| crystal | symmetry | system | experiment | method | remark | result |
|---|---|---|---|---|---|---|
| Zn$_3$In$_2$S$_6$ | #156 | - | band gap = 2.74 eV (powder, diffuse reflectance) | BEEF-vdW | - | calculated band gap E$_g$ 0.0 eV |
| C15 CaAl2 | Fd-3m | - | volume = 21.49 Å³/atom (diffraction) | RPBE | - | volume per atom 22 A^3/atom |
| rhombohedral elemental bismuth | #166 | - | bulk modulus = 31.6 GPa | rVV10, Reuss's bound, as under hydrostatic pressure | - | K$_0$ 32 GPa |
| rocksalt tin monotelluride | - | - | formation enthalpy = -60.67 kJ/mol | r²SCAN+D3 | - | formation enthalpy -0.3 eV atom⁻¹ |
| Ti2GaN | P63/mmc | - | - | revPBE | - | elastic stiffness c33 267 GPa; elastic stiffness c44 115 GPa; elastic stiffness c66 108 GPa |
| cubic perovskite TlMnCl3 | Pm-3m | - | TlMnCl3 (phase not stated): ordered moment = 4.7 μB (for Mn, 4.2 K, neutron diffraction) | B3LYP | - | m$_{spin}$(Mn) 4.47 Bohr magnetons |
| natrotantite (Na$_2$Ta$_4$O$_{11}$) | - | - | smallest direct gap = 4.5 eV (powder, UV-vis diffuse reflectance) | r²SCANh | - | calculated minimum vertical gap between the valence and conduction bands 4.99 eV |
| chalcopyrite zinc germanium diarsenide | #122 | - | - | r2SCAN | - | isotropic Poisson's ratio 0.241; elastic stiffness c11 111 GPa; elastic stiffness c12 49.5 GPa; elastic stiffness c13 50.6 GPa; elastic stiffness c44 57.0 GPa; elastic stiffness c66 55.8 GPa |
| MnGeP2 | I-42d | - | - | LAK | in its own antiferromagnetic order | total magnetic moment per atom 0.0 μB per atom |
| Fe4O5 | Cmcm | - | volume = 9.94 Å³/atom (diffraction) | RPBE | - | volume per atom 10 A^3/atom |
| alpha-lithium iridate | #12 | - | - | PBE0 | in its own antiferromagnetic order | total magnetic moment per atom 0.0 μB per atom |
| dinickel silicide | #62 | - | formation enthalpy = -132 kJ/mol (anti-PbCl2 type, low-temperature form, 298 K) | r²SCAN0 | - | formation enthalpy -0.5 eV atom⁻¹ |
| alpha-NiS | P63/mmc | - | a = 3.43, c = 5.34 Å (NiAs type) | MS2 | - | lattice constant a 3.465 Å; lattice parameter c 5.394 Å |
| V$_5$Ge$_3$ | #140 | - | a = 9.566, c = 4.841 Å (polycrystal, powder X-ray diffraction) | r²SCAN+D3 | - | lattice constant a 9.514 Å; lattice parameter c 4.785 Å |
| cubic potassium tantalum oxide | - | - | volume = 12.69 Å³/atom (298 K, diffraction) | vdW-DF2 | - | volume per atom 14 A^3/atom |
| tetragonal Nb$_5$Ge$_3$ | - | - | a = 10.146, c = 5.136 Å (W5Si3 type) | LDA | - | lattice constant a 10.053 Å; lattice parameter c 5.061 Å |
| perovskite lanthanum rhodium oxide | - | - | a = 3.94 Å (perovskite type, on the paper's own axes) | r2SCAN | - | lattice constant a 5.766 Å; cell length b 7.918 Å; lattice parameter c 5.524 Å |
| zinc-blende CdS | F-43m | - | volume = 24.81 Å³/atom (diffraction) | rev-vdW-DF2 | - | volume per atom 25 A^3/atom |
| BaFe$_2$Se$_3$ | #62 | - | band gap = 0.25 eV (single crystal, 300 K, optical conductivity onset from reflectivity) | PBE0 | - | calculated minimum vertical gap between the valence and conduction bands 2.72 eV |
| atokite (Pd$_3$Sn) | - | - | - | r²SCAN+D3 | - | formation enthalpy -0.5 eV atom⁻¹ |
| Sr$_5$Nb$_4$O$_{15}$ | #165 | - | - | r²SCANh | - | high-frequency dielectric constant 4.28 |
| cobalt(II) niobate | #60 | geometry optimized at the r²SCAN+U level | - | HSE06 | on the structure from r²SCAN+U, of the electrons alone, at long wavelengths | real part of the refractive index 2.22; optical birefringence 0.117 |
| orthorhombic aluminium tungstate | - | - | - | revPBE+D3 | D3 may have made this false | NAC-corrected ω$_{max}$ at Γ 1031 cm-1 |
| monoclinic copper monoxide | #15 | - | - | LAK | in its own antiferromagnetic order | total magnetic moment per atom 0.0 μB per atom |